MgZnSe2 (Cm), -1.6% biaxial strain in the (100) plane / r²SCAN / a 7.227 Å / unit-cell edge length b 12.12 Å / c lattice constant 6.587 Å / ρ 4.275 g/cm³ / mean nearest-neighbour distance 2.469 Å / shortest center-to-vertex distance in the Zn coordination polyhedron 2.433 Å
monoclinic TiSiP2I2 (Pm), at 0.5 GPa / r2SCAN+D3(BJ) / a 6.386 Å / unit-cell edge length b 3.553 Å / c lattice constant 6.775 Å / ρ 4.233 g/cm³ / mean nearest-neighbour distance 2.454 Å / shortest center-to-vertex distance in the Ti coordination polyhedron 2.447 Å
cubic TbN (Fm-3m), -0.8% uniaxial strain along [111] / GGA-PBE / a 4.900 Å / ρ 9.761 g/cm³ / mean nearest-neighbour distance 2.450 Å / shortest center-to-vertex distance in the Tb coordination polyhedron 2.450 Å / longest Tb–X distance (X = first-shell neighbor) 2.450 Å / ⟨ε⊥⟩ 0.160 %; vs experimental value: unstrained TbN (NaCl type, Fm-3m): a = 4.933 Å; unstrained TbN (cubic, Fm-3m): density 9.55 g/cm³ (298 K)
orthorhombic Tl2Ag2AsCl (Pmn21), -2% uniaxial strain along [001] / GGA-PBE / a 4.646 Å / unit-cell edge length b 9.234 Å / c lattice constant 8.125 Å / ρ 7.001 g/cm³ / mean nearest-neighbour distance 2.680 Å / shortest center-to-vertex distance in the Ag coordination polyhedron 2.431 Å
rhombohedral MoW4 (R-3m), -1% biaxial strain in the (0001) plane / GGA-PBEsol / a 4.408 Å / c lattice constant 13.77 Å / ρ 17.88 g/cm³ / mean nearest-neighbour distance 2.705 Å / shortest center-to-vertex distance in the W coordination polyhedron 2.705 Å / longest W–X distance (X = first-shell neighbor) 2.756 Å
orthorhombic VTiB (Pnma) / GGA-PBE / a 5.942 Å / unit-cell edge length b 3.267 Å / c lattice constant 7.273 Å
rhombohedral Sc2O3 (R-3c) / GGA-PBEsol / a 5.322 Å / c lattice constant 14.15 Å / ρ 3.957 g/cm³ / mean nearest-neighbour distance 2.060 Å / shortest center-to-vertex distance in the Sc coordination polyhedron 2.060 Å / longest Sc–X distance (X = first-shell neighbor) 2.187 Å; vs experimental value: Sc2O3 (Ia-3): density 3.86 g/cm³ (calculated theoretical (pore-free) density)
CsCl-type AlRu / GGA-PBEsol / a 2.976 Å / ρ 8.066 g/cm³ / mean nearest-neighbour distance 2.577 Å / shortest center-to-vertex distance in the Ru coordination polyhedron 2.577 Å / longest Ru–X distance (X = first-shell neighbor) 2.577 Å; vs experimental value: a = 2.992 Å (diffraction), density 7.95 g/cm³ (B2)
hexagonal MnV2Nb2C3 (P63/mmc) / GGA-PBE / a 3.055 Å / c lattice constant 23.68 Å
FeSe (Cmme), -1.5% uniaxial strain along [010] / rev-vdW-DF2 / a 5.087 Å / unit-cell edge length b 5.102 Å / c lattice constant 5.607 Å / ρ 6.154 g/cm³ / mean nearest-neighbour distance 2.329 Å / shortest center-to-vertex distance in the Fe coordination polyhedron 2.329 Å; vs experimental value: FeSe (Cmme): a = 5.309, b = 5.331, c = 5.487 Å (50 K, neutron powder diffraction, on the paper's own axes); unstrained FeSe (P4/nmm): density 6.7 g/cm³ (300 K)
hexagonal Ru3Mo (P63/mmc), -1.5% biaxial strain in the (0001) plane / r²SCAN / a 5.378 Å / c lattice constant 4.366 Å / ρ 12.12 g/cm³ / mean nearest-neighbour distance 2.678 Å / shortest center-to-vertex distance in the Ru coordination polyhedron 2.677 Å / longest Ru–X distance (X = first-shell neighbor) 2.694 Å
monoclinic V3CoLi2O10 (Pm) / PBE+U / a 4.958 Å / unit-cell edge length b 3.535 Å / c lattice constant 11.70 Å / conventional unit cell angle β 93.50 deg